DFT results

| compound | symmetry | case | theory | remark | bulk modulus [GPa] | experiment |
|---|---|---|---|---|---|---|
| Ca2SiO4 | P21/c, No. 14 | - | GGA-PBEsol | - | 93 | bulk modulus 103 GPa (powder) |
| GaB5N6 | P-62m, No. 189 | - | PET-OMAD-S+D3(BJ) (machine-learned potential) | - | 128 | - |
| LaTaO4 | P2/c | - | r²SCAN | - | 147 | - |
| zincblende CdS | - | - | LAK | - | 58 | CdS (P63mc): bulk modulus 62 GPa |
| CdSc2S4 | P1, No. 1 | - | MACE-MPA-0 (machine-learned potential) | - | 25 | - |
| CoNiAl2 | P3m1, No. 156 | - | EAM (force field) | doubtful: it relaxed to a cell whose proportions differ from the given one's by over 8% | 78 | - |
| wurtzite AlAs | P63mc | on the lattice of GaAs | GGA-PBE | - | 65 | unstrained AlAs (F-43m): bulk modulus 74 GPa (X-ray diffraction in a diamond anvil cell) |
| NiWMoAl | F-43m | - | EAM (force field) | - | 144 | - |
| CsSnF3 | Pm-3m, No. 221 | - | GGA-PBEsol | - | 48 | - |
| A-type Lu2O3 | - | - | GGA-PBE | - | 156 | Lu2O3 (Mn2O3 type, Ia-3): bulk modulus 138.96 GPa (polycrystal, 293 K, isothermal, 96% dense, resonance) |
| ordered Sc0.75Ga0.25N | R-3m, No. 166 | - | GGA-PBE | - | 200 | - |
| MnS | R-3m | - | MACE-MPA-0 (machine-learned potential) | - | 54 | MnS (Fm-3m): bulk modulus 72 GPa |
| GaAl2As3 | P3m1, No. 156 | - | GFN1-xTB (tight binding) | - | 63 | - |
| MnFe2Pt | P3m1 | - | SevenNet-0 (machine-learned potential) | - | 148 | - |
| MgSiN2 | P3m1 | - | r²SCAN | - | 164 | MgSiN2 (Pna21): bulk modulus 184 GPa (powder) |
| Al2AsSb | P3m1 | - | MACE-MPA-0 (machine-learned potential) | - | 62 | - |
| CdZn2Sc2O6 | R3m, No. 160 | - | MACE-MPA-0+D3(BJ) (machine-learned potential) | - | 132 | - |
| In3P2As | I-4m2, No. 119 | - | r²SCAN | - | 65 | - |
| Ga8SeS7 | P3m1 | - | PET-OMAD-S+D3(BJ) (machine-learned potential) | - | 43 | - |
| ordered Ge0.25Si0.75 | P3m1, No. 156 | - | LDA | - | 91 | - |
| wurtzite AlSb | - | - | WC | - | 55 | AlSb (zincblende, F-43m): bulk modulus 58.2 GPa |
| ordered Sn0.25Ge0.75Se | C2/m, No. 12 | - | PET-OMAD-S (machine-learned potential) | - | 53 | - |
| Co7FeNi8 | Fmmm, No. 69 | - | MEAM (force field) | - | 205 | - |
| cubic perovskite PbSnO3 | - | - | rVV10 | - | 150 | - |